Calculated properties

Crystal	Symmetry	Case	expt.	Theory	Remark	Computed smallest valence-to-conduction band gap at the same k-point [eV]
SnNaN	P63mc	-	-	r²SCAN	-	1.758
lutetium oxyfluoride	R-3m	-	-	HSE03	-	6.787
KAlMo2O8	P-3m1	at 1.5 GPa	-	revPBE	-	3.882
Na4K4SiGe3As8	C2	-3.6% (001) biaxial strain	-	revPBE	-	0.824
TiIn2SrO6	R32	-	-	AM05	-	2.045
NbTaLi2O6	C2	+0.5% (100) biaxial strain	-	PBE	-	3.849
AuYNa2Cl6	Fm-3m	-	-	GLLB-SC	-	4.293
bismuth antimonate	Cmmm	+1.6% [001] uniaxial strain	-	GW (G₀W₀@PBE)	-	2.597
AlGa2N3	P3m1	-	AlGa2N3 (alloy, P63mc): band gap = 4.09 eV (film, photoluminescence peak)	LDA+SOC	-	2.490
TlAl2CAs	P4mm	+3% biaxial strain in the (001) plane	-	PBEsol	doubtful: the gap is so narrow that the bands may be crossed or inverted	0.826
WSTe	P-6m2	-	-	rVV10	doubtful: the gap is so narrow that the bands may be crossed or inverted	0.041
Sn2ZnMgO6	R3	+2.4% (0001) biaxial strain	-	HSE06@PBE	-	3.570
TiHfLaKO6	F-43m	-	-	PBEsol	-	2.361
SnZrMg4O8	P2/m	+1.5% (001) biaxial strain	-	HSE06@PBE	-	5.123
ZnCdMgS3	P3m1	-	-	HSE03	-	2.195
GeScSbTe4	R3m	-	-	r²SCAN	-	0.238
ilmenite-type magnesium metastannate	R-3	5 GPa	-	PBE+D3(BJ)	-	2.723
cuprite cuprous oxide	-	+2% [111] uniaxial strain	unstrained Cu2O (Pn-3m): band gap = 2.2 eV (direct)	GW (G₀W₀@PBE)	-	1.000
KLaSiS4	P21/m	-	-	HSE06@PBE	-	3.846
AlGaIn2O6	P-6m2	+0.75% [0001] uniaxial strain	-	PBEsol	-	2.079
Zn2CdMgO4	P3m1	-1.5% biaxial strain in (0001), no Poisson relaxation	-	HSE06@PBE	-	1.840
Al3GaIn2P2N4	P1	+1.2% (001) biaxial strain	-	HSE06@PBE	-	2.186
NaCl-type thallium bromide	-	-1.2% [001] uniaxial strain	unstrained TlBr (Pm-3m): smallest direct gap = 3.02 eV	HSE06@PBE	-	2.457
ReTaSe4	-	2D sheet	-	r²SCAN	-	1.412